LiPtBe2 (space group Fm-3m) by r2SCAN -> atomic volume 11 Å^3/atom
scandium(II) oxide (space group Fm-3m) by r2SCAN -> atomic volume 11 Å^3/atom
InTh2N2 (space group I4/mmm) by PBE -> total magnetic moment per atom 0.0 μ_B/atom
BiPaO4 (space group Pmmn) by BEEF-vdW -> atomic volume 14 Å^3/atom
ZrFe2Si2 (space group I4/mmm) by PBE -> ρ 6.23 g/cm^3, E_compound − E_competing phases 8 meV/atom, cohesion energy 5.69 eV/atom, DOS at EF 0.72 per eV per atom
BaSn(BO3)2 (space group R-3), window: 120 500 by PBEsol -> wavenumber of the most intense Raman band in the 120–500 cm⁻¹ region 399 cm⁻¹, Raman scattering efficiency of the strongest peak in the 120–500 cm⁻¹ range 160.3 10⁻⁹ per cm and steradian, total Raman dS/dΩ (non-LO modes, 120–500 cm⁻¹) 230.0 10⁻⁹ per cm and steradian, area of the dominant Raman band in the 120–500 cm⁻¹ window normalised to the whole-spectrum area 57 %, maximum phonon frequency ω_max at the Gamma point (no NAC) 1221 cm⁻¹
CsYTe2 (space group R-3m) by r2SCAN+rVV10 -> total magnetic moment per atom 0.0 μ_B/atom
NbRuAs (space group P63mc) by r2SCAN -> E_f -0.4 eV/atom
Cs2SrHgSb2 (space group Pmc21), temperature: 300 by Boltzmann equation in PET-OMAD, on a structure that the potential relaxed and DFT didn't -> direction-averaged lattice thermal conductivity at room temperature from the phonon BTE with a machine-learning interatomic potential 0.37 W m⁻¹ K⁻¹, MLIP-BTE lattice thermal conductivity κL in the best-conducting direction at room temperature 0.52 W m⁻¹ K⁻¹, phonon thermal conductivity κph in the direction where it is lowest, from the Boltzmann equation with an ML potential at room temperature 0.21 W m⁻¹ K⁻¹, lattice thermal conductivity anisotropy ratio κ_max/κ_min at room temperature (BTE, machine-learned potential) 2.50, isotopically pure mean κL at room temperature (MLIP, BTE) 0.37 W m⁻¹ K⁻¹, MLIP-predicted mean relative line width of the phonon modes at room temperature from the Peierls-Boltzmann equation 5.7 %
corundum-type dititanium trioxide by r2SCAN -> atomic volume 10 Å^3/atom; vs experiment: volume 10.44 Å³/atom (diffraction)
Zr3TiO8 (space group Pc) by r2SCAN -> ρ 5.56 g/cm^3, cohesion energy 7.33 eV/atom
LiCrSe2 (space group Pnnm) by r2SCAN -> ρ 5.10 g/cm^3, cohesion energy 3.54 eV/atom, DOS at EF 0.021 per eV per atom
Sc4Sn3 (space group I-43d) by r2SCAN -> calculated E_gap 0.0 eV
CsPd5SbS2 (space group P4/mmm) by PBEsol -> majority-minus-minority spin polarisation of the current 0.0 %, plasma frequency anisotropy (ωp,max − ωp,min) 3.36 eV
KBeBO3 (space group P63/m) by r2SCAN+rVV10 (remark: without LO-TO splitting) -> highest-frequency Γ mode without LO–TO splitting 1269 cm⁻¹
Ti5Si3N (space group P63/mcm) by r2SCAN -> total magnetic moment per atom 0.0 μ_B/atom
Na3Bi4 (space group I-43d) by r2SCAN+rVV10 -> atomic volume 30 Å^3/atom
double perovskite Ba2ScTaO6 (space group Fm-3m) by HSE06 -> E_f -3.3 eV/atom
ScZrPt2 (space group Fm-3m) by r2SCAN -> total magnetic moment per atom 0.0 μ_B/atom
trisodium orthovanadate (space group I-42m) by r2SCAN -> ρ 2.79 g/cm^3, E_compound − E_competing phases 51 meV/atom, cohesion energy 4.70 eV/atom; vs experiment: Na3VO4 (cubic): density 2.722 g/cm³
CaB2O3F2 (space group P31m) by r2SCAN -> frequency of the strongest IR mode between 770 and 1250 cm⁻¹ 1029 cm⁻¹, maximum IR mode intensity (770–1250 cm⁻¹) 3071 km/mol per formula unit, integrated infrared intensity per unit volume over the 770–1250 cm⁻¹ region 62.98 km/mol per Å³
ZrNi2Ga5 (space group I4/mmm) by r2SCAN -> total magnetic moment per atom 0.0 μ_B/atom
CsGaO2 (space group P-62c) by r2SCAN -> total magnetic moment per atom 0.0 μ_B/atom
Sr2RuH6 (space group Fm-3m) by r2SCAN+rVV10 -> E_f -0.7 eV/atom
RhIrAl2 (space group Fm-3m) by r2SCAN -> ρ 10.88 g/cm^3, cohesion energy 6.04 eV/atom, DOS at EF 0.293 per eV per atom
MgHg2TeO6 (space group R-3) by HSE06 -> calculated minimum direct band gap 2.07 eV
TcBe3 (space group P63/mmc) by r2SCAN -> total magnetic moment per atom 0.1 μ_B/atom
BeZn2AsP (space group R3m) by r2SCAN -> total magnetic moment per atom 0.0 μ_B/atom
HfMoB2 (space group Amm2) by phonons alone in r2SCAN, at 300 K -> electronic mean free path ℓ at room temperature calculated with r²SCAN 25.1 nm
sodium yttrium oxide (space group P63/mmc) by a calculation of effective masses (r2SCAN on HSE06's structure, without spin-orbit coupling) -> hole effective mass in the lightest direction 1.31 m₀, largest principal effective mass of holes 3.00 m₀, energy separation to the next band at the valence band maximum 0.46 eV, smallest splitting between the lowest and next conduction bands near the conduction band minimum 1.23 eV, smallest energy separation to the next band among states near the valence band maximum 0.19 eV, absolute CBM offset between spin channels 0.00 eV
MoRe3Al2B4 (space group Amm2) by r2SCAN -> E_f -0.3 eV/atom
Ti2Si2N5 (space group P-3m1) by r2SCAN+rVV10 -> E_f -1.5 eV/atom